Calculated properties

BaSn2S5 (Pccn, orthorhombic) by revPBE+D3 => volume 25 Å³ per atom [measured: volume = 25.21 Å³/atom (293 K, diffraction)]
BaSO4 (Pnma) by revPBE+D3 => volume 15 Å³ per atom [measured: volume = 14.44 Å³/atom (293 K, diffraction)]
Tl2CeP2S7 (P21/c, monoclinic) by r2SCAN => volume 26 Å³ per atom [measured: volume = 25.06 Å³/atom (175 K, diffraction)]
CeRhAs (Pnma) by revPBE => volume 21 Å³ per atom [measured: volume = 19.92 Å³/atom (diffraction)]